Calculated properties

r²SCAN gives orthorhombic BaLu2O5Zn in Pnma, No. 62 an average volume per atom of 13.3 Å3/atom.
r²SCAN predicts that ThRu2P2 in P4/nmm has a total magnetic moment per atom of 0.00 Bohr magnetons per atom.
r²SCAN+rVV10 gives triclinic I2S2V in P-1, No. 2 a heat of formation of -0.60 eV/atom.
r²SCAN predicts that tetragonal Mn4N5W in I-4, No. 82 has a D_calc of 6.50 g/cm3, a cohesion energy of 5.06 eV/atom and a DOS at E_F of 0.344 per eV per atom.
r²SCAN+U predicts that monoclinic LiMn5O6 in C2/m, No. 12 has a largest atomic magnetic moment of 4.15 Bohr magnetons, a volume magnetization μ_0M of 0.00 T, an absolute value of the spin polarization at E_F of 0.0 % and an E(lowest non-FM order) − E(FM) of -42 meV per magnetic atom.
the Bethe-Salpeter equation (on r²SCAN's bands) gives cubic AlF6KRb2 in Fm-3m, No. 225 an E_b^BSE (lowest singlet exciton) of 1.616 eV, an energy of the first bright exciton relative to the lowest singlet exciton of 447 meV, a total oscillator strength of the lowest bright exciton of 9.76 per nm³, a lowest bright exciton oscillator strength for optimally polarised light of 9.8 per nm³ and an energy of the lowest singlet exciton relative to the lowest triplet of 183.9 meV.
PBE predicts that CeRu2Al5 in Immm has a D_calc of 5.60 g/cm3, an energy relative to competing phases of 135 meV/atom, a cohesion energy of 4.89 eV/atom and a DOS at E_F of 0.87 per eV per atom.
r²SCAN predicts that rhombohedral B4NScY2 in R3m, No. 160 has a total magnetic moment per atom of 0.00 Bohr magnetons per atom.
the learned potential PET-MAD, at its own relaxed structure and not DFT's gives rhombohedral Be4Pt3Te2 in R-3m, No. 166 a volume after relaxation with a machine learning potential of 16.34 Å3/atom, a MLIP formation energy (MLIP-relaxed structures) of -0.366 eV/atom and a formation energy with respect to competing phases, with relaxations and energies from the same ML interatomic potential of 286 meV/atom.
r²SCAN gives monoclinic Dy5S7 in C2/m, No. 12 a D_calc of 6.31 g/cm3, an energy relative to competing phases of 0 meV/atom and a DOS at E_F of 0.11 per eV per atom. Measurements on Dy5S7 (C2/m) find a density of 6.35 g/cm³.
HSE06 gives RbTlBr3 in P4/mmm a calculated VBM–CBM gap of 2.97 eV.
r²SCAN gives hexagonal As5La3Ni in P63/mcm, No. 193 a heat of formation of -1.12 eV/atom.
r²SCAN+U predicts that Li3MnFe2F12 in P21/c has a current spin polarization along the optimal direction of 0.0 %, a maximum altermagnetic spin splitting of 0.00 eV, a mean altermagnetic spin-splitting energy ⟨ΔE⟩ of 0.000 eV and an energy by which the lowest altermagnetic ordering is favored over its best non-AM competitor of -0.3 meV per magnetic atom.
r²SCAN predicts that calcite-type FeBO3 in R-3c has a largest atomic magnetic moment of 3.94 Bohr magnetons, a volume magnetization μ_0M of 0.00 T and an E(lowest non-FM order) − E(FM) of -165 meV per magnetic atom. When it is measured, the ordered moment is 4.7 μB (for Fe, 77 K) and the saturation magnetisation is 0.0115 T (300 K, weak net magnetisation of antiferromagnet).
r²SCAN+U gives tetragonal barium chromate in I41/amd, No. 141 an average volume per atom of 17.7 Å3/atom. Experiment gives BaCrO4 (Pnma) a volume of 15.38 Å³/atom (diffraction).
r²SCAN gives cubic MnNbRu2 in Fm-3m, No. 225 (remark: the magnetic order is undecided) a total magnetic moment per atom of 0.00 Bohr magnetons per atom.
harmonic phonons (r²SCAN+rVV10, with PBE+U's Born charges) predicts that RbMn2AlO6 in P-31m has a r2SCAN frequency of the lowest optical mode at Γ (negative values denote imaginary frequencies) of 43 cm-1, an ω_max(Γ) (r2SCAN, no LO-TO splitting) of 675 cm-1, a min. cell-doubling phonon freq. (r2SCAN, imaginary as negative) of 24 cm-1, a frequency of the most unstable phonon mode from r2SCAN (negative, or 0 if all modes are stable) of 0 cm-1, a maximum phonon frequency (r2SCAN) of 715 cm-1 and an average phonon frequency ⟨ω⟩ calculated with r2SCAN of 421 cm-1.
HSE06 predicts that BeCN2 in I-4m2 has a calculated minimum vertical gap between the valence and conduction bands of 5.61 eV and a D_calc of 2.15 g/cm3.
r²SCAN gives orthorhombic Fe3Hf4Mn5 in Amm2, No. 38 an average volume per atom of 15.1 Å3/atom.
r²SCAN+rVV10 gives monoclinic H4O8Si3 in C2, No. 5 a heat of formation of -2.22 eV/atom.
HSE06 gives Ra3SnO4(O2) in Cmmm a heat of formation of -2.08 eV/atom.
r²SCAN predicts that monoclinic Pd2Si4Y3Zn2 in C2/m, No. 12 has a calculated VBM–CBM gap of 0.00 eV.
PBE predicts that orthorhombic Cl2ORu in Immm, No. 71 has an average volume per atom of 22.0 Å3/atom.
r²SCAN predicts that Na2SnF6 in P42/mnm has a G of 17.8 GPa and a Young's modulus (Y) of 47 GPa.